Simulation summary

[DFT (PBE)] silver cobalt oxide (AgCoO2) (space group R-3m, rhombohedral), uniaxial strain ∥ [0001]: +1.5%: atomic volume = 11.4 Å³ per atom
[GFN1-xTB (tight binding)] Ge: atomic volume = 24.4 Å³ per atom [experiment: volume = 22.64 Å³/atom (298 K, diffraction)]
[PW91] Pt-Ni-Cu-Al compound Pt2NiCuAl5 (space group P3m1, trigonal), at p = 1.5 GPa: density of states N(E) averaged over approximately E_F ± 0.2 eV = 0.492 states/eV per atom
[PBE+D3(BJ)] chalcopyrite CuGaSe2 (space group I-42d): calculated band gap E_g = 0.16 eV [experiment: band gap = 1.66 eV (bulk sample grown by CVD)]
[DFT (r2SCAN)] InGa3AsSb3 (space group R3m): calculated band gap E_g = 0.00 eV
[vdW-DF2] titanium vanadium boride (Ti3VB4) (space group Pm, monoclinic): enthalpy of formation = -0.71 eV per atom
[DFT (r2SCAN)] nickel fluoride (NiF2) (space group P42/mnm, tetragonal), with the lattice vectors of VF2: largest local magnetic moment (spin contribution) = 1.808 μB [experiment: unstrained NiF2 (tetragonal, P42/mnm): ordered moment = 2 μB (for Ni, 23 K)]
[DFT (PBEsol)] molybdenum sulfide (MoS2), 2D slab, under an in-plane biaxial strain of +2.4%: CBM depth below vacuum = 4.55 eV
[SCAN] lead bismuth oxide (Pb4Bi2O9) (space group P-3m1, trigonal): density of states N(E) averaged over approximately E_F ± 0.4 eV = 0.120 states/eV per atom
[DFT (PBEsol)] lithium copper indium selenide (LiCuIn2Se4) (space group I-4, tetragonal), -0.5% isotropic strain within the (001) plane: directionally averaged hole effective mass (harmonic mean) = 0.206 m_0, strain energy E_s = 0.260 meV atom⁻¹, direction-averaged in-plane stress σ_ip (positive for tension) = -0.253 GPa
[DFT (PBEsol)] NiAs-type BaO, uniaxial strain ∥ [1-100]: -1.6%: strain energy E_s = 1.296 meV atom⁻¹, longitudinal stress in uniaxial tension (+) or compression (−) = -1.172 GPa
[DFT (PBE)] NaNbO3 (space group R3c), +1.5% uniaxial strain along [0001]: lattice parameter along the a axis = 5.523 Å, c lattice constant = 14.11 Å, ρ = 4.383 g/cm3, mean distance to the closest neighbouring atom = 1.998 Å, d_min(O–first shell) = 1.887 Å, maximum distance from O to its first-shell neighbors = 1.887 Å [experiment: unstrained NaNbO3 (R3c): a = 5.486, c = 13.73 Å (84 K, diffraction); unstrained NaNbO3 (orthorhombic, Pbcm): density = 4.55 g/cm³]
[DFT (PBEsol)] tantalum niobium nitride (Ta2NbN3) (space group P-6m2, hexagonal): density of states N(E) averaged over approximately E_F ± 0.2 eV = 0.055 states/eV per atom
[revTPSS] magnesium zinc oxide (MgZn2O3) (space group R3, rhombohedral), at p = 5 GPa: calculated smallest valence-to-conduction band gap at the same k-point = 1.513 eV [experiment: MgZn2O3 (alloy, P63mc): band gap = 3.99 eV (film, optical transmission)]
[DFT (PBEsol)] szomolnokite (H2FeSO5), shear strain of +0.75% between the [100] and [010] directions (remark: not the ground state): magnetization M = 0.44 μB/atom
[PBE+D3(BJ)] niobium molybdenum sulfide (NbMoS4) (space group P-6m2, hexagonal), +3% isotropic strain within the (0001) plane: out-of-plane strain normal to (0001) = -0.712 %
[DFT (PBEsol)] InLiZnS2 (space group I-4m2): ρ = 4.265 g/cm3, mean distance to the closest neighbouring atom = 2.564 Å, lattice parameter along the a axis = 3.890 Å, c lattice constant = 12.93 Å, average nearest-neighbor distance at the 8-coordinate In site = 3.328 Å
[DFT (PBEsol)] Pb-Sn compound PbSn (space group Pm-3m, cubic): atomic volume = 28.0 Å³ per atom
[DFT (r2SCAN)] hexagonal Na3Sb: ρ = 2.717 g/cm3, mean distance to the closest neighbouring atom = 3.116 Å, lattice parameter along the a axis = 5.326 Å, c lattice constant = 9.490 Å, mean first-shell distance ⟨R⟩ for the Na site = 3.384 Å [experiment: density = 2.67 g/cm³ (hexagonal, calculated density), a = 5.366, c = 9.515 Å (hexagonal)]
[SevenNet-0 (machine-learned potential)] Tl4AsF (space group R-3m, rhombohedral), uniaxial strain ∥ [11-20]: +2%: atomic volume = 28.6 Å³ per atom
[DFT (PBE)] magnesium zinc sulfide (MgZn5S6) (space group Cm, monoclinic): average electron effective mass = 0.19 m_0
[SevenNet-l3i5 (machine-learned potential)] copper bismuth hydride (CuBiH4) (space group Cmmm, orthorhombic) (remark: doubtful: it relaxed to a cell whose proportions differ from the given one's by over 8%; without LO-TO splitting): highest optical phonon frequency at Γ = 1516 cm⁻¹
[rigid-ion Morse (force field)] magnesium zinc oxide (Mg7ZnO8) (space group P2/m, monoclinic), -1.5% isotropic strain within the (010) plane: atomic volume = 9.3 Å³ per atom
[PET-MAD-S 1.6 (machine-learned potential)] Zr-Ir compound Zr2Ir (space group I4/mcm, tetragonal), +0.5% isotropic strain within the (001) plane: strain energy E_s = 0.955 meV atom⁻¹, direction-averaged in-plane stress σ_ip (positive for tension) = 1.476 GPa
[rSCAN] Tl2SiSe3 (space group P-1, triclinic): calculated smallest valence-to-conduction band gap at the same k-point = 1.852 eV
[DFT-LDA] gallium aluminum oxide (Ga3AlO6) (space group Cm, monoclinic), uniaxial strain ∥ [001]: -2%: strain energy E_s = 3.007 meV atom⁻¹, longitudinal stress in uniaxial tension (+) or compression (−) = -4.745 GPa
[PET-OMat-S (machine-learned potential)] gallium chromium phosphide (GaCrP) (space group P-62m, hexagonal): min. optical phonon freq. at Γ (imag. as negative) = 113.8 cm⁻¹
[MS2] L12 SnPt3 (space group Pm-3m, cubic): density of states N(E) averaged over approximately E_F ± 0.2 eV = 0.301 states/eV per atom, average Fermi velocity = 3.271 10⁵ m/s
[GFN1-xTB (tight binding)] PbSe (space group Pm-3m): atomic volume = 22.7 Å³ per atom [experiment: PbSe (Fm-3m): volume = 28.45 Å³/atom (120 K, diffraction)]
[DFT (r2SCAN)] PbSi3CGe3 (space group R3m, rhombohedral), at p = 6 GPa: atomic volume = 18.9 Å³ per atom
[DFT (PBE)] HfSn3S8 (space group R-3m): average electron effective mass = 0.45 m_0
[DFT (r2SCAN)] Ga2TeS (space group R-3m, rhombohedral): enthalpy of formation = -0.26 eV per atom